Simulation summary

formula, space group, case, functional, remark, volume [A^3/atom], measured
Ti3Co3GeSi2, "P-6, #174", uniaxially strained by -1.5% along [0001], PBEsol, -, 12.7, -
C10H24Cu2N4O8, "P-1, #2", -, CHGNet 0.3.0+D3(BJ) (machine-learned potential), not the ground state, 8.2, "volume 8.57 Å³/atom (123 K, diffraction)"
scandium iron sulfide (Sc3FeS6), "R-3, #148", spins antiparallel between neighbouring (0001) planes, PBEsol, -, 19.0, -
wurtzite copper(I) hydride, -, -, PBEsol+D3(BJ), -, 7.4, volume 8.36 Å³/atom (diffraction)
CoIrSi, P63/mmc, -, PBEsol, -, 11.9, -
SrNbO3, P63mc, at 15 GPa, r2SCAN, -, 12.6, SrNbO3 (Pnma) at ambient pressure: volume 13.07 Å³/atom (diffraction)
Ba4GeTeIBr, "Imma, #74", "Imma ordering, 100% unlike pairs", PBEsol, -, 40.4, -
Pb3Sn3SSe5, "P3m1, #156", -, HSE06, -, 28.0, -
intermetallic Ta3Ti2W3, "Immm, #71", -, r2SCAN, -, 16.8, -
H5AsCl2, Imm2, -, LDA, -, 17.4, -
intermetallic Ta4Nb3W, "P4/mmm, #123", uniaxially strained by +0.8% along [100], PBEsol, -, 17.3, -
ScSn2N3, P-3m1, -, r2SCAN+SOC, -, 13.2, -
Hf2Zr2S7Se, "P3m1, #156", -, MACE-MPA-0+D3(BJ) (machine-learned potential), -, 22.2, -
FeO2Br, "C2/m, #12", -, r2SCAN, -, 13.1, -
intermetallic Zr2AgNi3In2, "P-4m2, #115", -, SevenNet-0 (machine-learned potential), doubtful: it relaxed to a cell whose proportions differ from the given one's by over 8%, 16.8, -
intermetallic NiCo6In, "P4/mmm, #123", -, MACE-MPA-0 (machine-learned potential), -, 12.1, -